DFT results

* Na2ZrO3 in Fddd: DFT-r2SCAN bulk elastic modulus 99 GPa
* TlAlAs2 in P-4m2: r²SCAN+rVV10 bulk elastic modulus 62 GPa
* Mn5Fe2 in C2/c: DFT-r2SCAN heat of formation 0.08 eV/atom
* tetragonal Ca1 O4 V2 in I41/amd: DFT-HSE06 V/N 12.0 Å³/atom [experiment: Ca1 O4 V2 (Pnma): volume 10.54 Å³/atom (diffraction)]
* tetragonal spinel cobalt manganite: r²SCAN+U crystallographic density Dx 5.07 g cm⁻³, E_hull (compound itself excluded from the hull) -28 meV/atom
* orthorhombic Ge2 Ni1 Pr1 in Cmcm, (131) surface plane, spin-unpolarized: DFT-r2SCAN surface energy σ 1.13 J/m²
* CdS2 in Pbca, (100) surface: r²SCAN+rVV10 surface energy σ 0.49 J/m²
* monoclinic Fe6 Pd3 Rh1 in C2/m: DFT-r2SCAN magnetic moment 2.01 Bohr magnetons per atom
* Mn2CrSbO6 in R32, (01-12) surface: r²SCAN+U surface energy σ 1.02 J/m²
* monoclinic Cl1 Pt1 Se1 in P2/c, spin-unpolarized: rev-vdW-DF2 computed band gap Eg 0.34 eV
* tetragonal Ca2 Co2 Mg1 Na2 Si2 in I4mm: r²SCAN+rVV10 Wulff-shape surface energy Σγ_hkl A_hkl/ΣA_hkl 0.67 J/m², largest {hkl} Wulff area fraction 51 %, flatness of the crystal's equilibrium form 2.48, degree of elongation of the equilibrium particle shape 1, sphericity (Wulff construction) 0.81, formation energy of a 5-nanometer particle -0.153 eV/atom
* orthorhombic titanium monosilicide in Pnma: DFT-r2SCAN crystallographic density Dx 4.28 g cm⁻³, E_hull (compound itself excluded from the hull) 6 meV/atom, cohesive energy 5.47 eV/atom, DOS at the Fermi level 0.31 per eV per atom [experiment: TiSi (orthorhombic, Pnma): density 4.32 g/cm³ (theoretical density)]